crystal, space group, system, measured, functional, volume per atom [Å^3/atom]
Ag-Au compound Ag2Au, "Cmcm, #63", -, -, r2SCAN, 17.4
Sr-Pd-Ga compound SrPdGa3, "I4mm, #107", -, -, PET-OMat-S (machine-learned potential), 21.2
At3BrN4Zr4, "Fmm2, #42", -, -, HSE06+D3(BJ), 23.4
indium aluminum nitride (In2AlN3), "P63mc, #186", -, -, PBEsol, 13.8
GaO3Si, "P-31m, #162", -, -, r2SCAN+D3(BJ)-ATM, 11.4
potassium silver copper telluride (K2AgCuTe2), "P-6m2, #187", -, -, mBEEF, 30.9
O4SbY, "I41/amd, #141", -, -, r2SCAN+D3(BJ)-ATM, 14.6
indium gallium aluminum arsenide (InGa3Al2As6), "Pmm2, #25", -, -, PET-OMAD-S+D3(BJ) (machine-learned potential), 22.9
CdHg4SSeTe3, Cm, -, -, r2SCAN, 32.0
yttrium nickel boride (Y2Ni6B), "Fm-3m, #225", -, -, PBEsol, 12.8
RuO2 (ruthenium oxide), "P42/mnm, #136", +0.5% uniaxial strain along [100], unstrained RuO2 (P42/mnm): volume = 10.46 Å³/atom (diffraction), GFN1-xTB (tight binding), 10.6
potassium lithium oxide (KLiO), "F-43m, #216", -, -, PBEsol, 16.0
Zr-Ru-In compound Zr2RuIn, "P4/mmm, #123", -, -, optB86b-vdW, 19.7
SSr3Te2, "P-3m1, #164", -, -, PET-OMAD-S (machine-learned potential), 32.6
Li2ThGeSe4, P2/m, -, -, r2SCAN+SOC, 23.7
Ag2CuSbTe4, "I-42m, #121", -, -, r2SCAN+SOC, 31.4
magnesium arsenide (MgAs2), "I4122, #98", -, -, PBEsol, 23.7
stannite CCdTS, "I-42m, #121", at 3 GPa, -, PET-MAD-S 1.6 (machine-learned potential), 20.4
magnesium zinc oxide (MgZnO2), "Cmmm, #65", at 3 GPa, -, r2SCAN, 12.1
Ti-Mo-Pt compound Ti3Mo2Pt, "P4/mmm, #123", at 4 GPa, -, PBEsol, 15.0
strontium gallium hydride (SrGa2H2), "P-3m1, #164", -, volume = 15.71 Å³/atom (diffraction), r2SCAN-L, 15.5
AsIn2N, "P4/mmm, #123", at 8 GPa, -, LDA, 16.4
hexagonal trisodium phosphide, "P63/mmc, #194", -, "volume = 23.32 Å³/atom (165 K, diffraction)", SCAN, 22.7
V-Pd compound V3Pd, "Cmmm, #65", -, V3Pd (Pm-3n): volume = 13.96 Å³/atom (diffraction), r2SCAN, 13.6
Mo-Ir-Ni compound Mo2IrNi, "Pmmm, #47", -, -, r2SCAN, 14.0
V-Ag-Au compound V2Ag5Au3, "Amm2, #38", -, -, r2SCAN, 17.0
Cu2O (dicopper oxide), "Pn-3m, #224", at 8 GPa, Cu2O (Pn-3m) at ambient pressure: volume = 12.96 Å³/atom (diffraction), HISS, 12.3
Ba3V2O8, R-3m, -, volume = 15.88 Å³/atom (diffraction), revTPSS, 15.9
Ca-Sn compound CaSn2, "P-3m1, #164", -, -, HISS, 30.6
AuBr3, P-1, at 4.5 GPa, AuBr3 (P21/c) at ambient pressure: volume = 30.66 Å³/atom (diffraction), vdW-DF3-opt1, 24.8
SnPb3Te4, Pm-3m, -, -, WC, 33.4
AsRhSe, "P213, #198", at 10 GPa, -, r2SCAN+D3(BJ), 16.5